With PW91, we obtain for NiGe (Pnma) (on the lattice of PtGe) a DOS near E$_F$ (about ±0.4 eV) of 0.499 states/eV per atom. Calculations on LiSr$_3$IrO$_6$ (R-3c, rhombohedral) (+1% biaxial strain in the (0001) plane) with GGA-PBE yield a net spin moment of 0.18 μB/atom. Calculations on Pb$_4$SnSe$_3$Te$_2$ (Cm, monoclinic) with r²SCAN (remark: doubtful: it includes the strain energy of another functional's geometry) yield a formation enthalpy of -0.56 eV/atom. Calculations on ordered In$_{0.75}$Ga$_{0.25}$As (P-43m, cubic) with revPBE+D3 yield a mean atomic volume of 27.9 Å³/atom. Calculations on BiSb$_3$SeTe$_5$ (Cm, monoclinic) with r²SCAN+D3(BJ) yield a shortest Te nearest-neighbour distance of 2.991 angstrom and a first-shell Te bond distance (max.) of 3.236 angstrom. With GGA-PBEsol, we obtain for AlB2-type vanadium diboride a mean atomic volume of 7.7 Å³/atom. In experiments on it, the volume is 7.82 Å³/atom (diffraction). Calculations on NbWAl$_{10}$ (P312, trigonal) (+1% biaxial strain in the (0001) plane) with r²SCAN (remark: doubtful) yield a DOS near E$_F$ (about ±0.4 eV) of 0.272 states/eV per atom. With GGA-PBE, we obtain for Y$_6$Ni$_{16}$Si$_7$ (Fm-3m, cubic) a net spin moment of 0.00 μB/atom. With PET-OMat-S (machine-learned potential), we obtain for InGaPSb (Cm) a mean atomic volume of 28.0 Å³/atom. With GGA-PBEsol, we obtain for MnCdSb$_2$S$_2$ (Pm, monoclinic) a net spin moment of 0.45 μB/atom. With DFT-LDA, we obtain for HFeO2 (C2/c) (remark: doubtful: it includes the strain energy of another functional's geometry) a formation enthalpy of -1.45 eV/atom. Measurements on HFeO2 (Pnma) find a formation enthalpy of -560.8 kJ/mol, or -1.453 eV/atom (powder, 298.15 K, acid-solution calorimetry). Calculations on LiZnSbS$_4$ (I-4, tetragonal) (at 0.5 GPa) with GGA-PBE yield a mean atomic volume of 24.0 Å³/atom.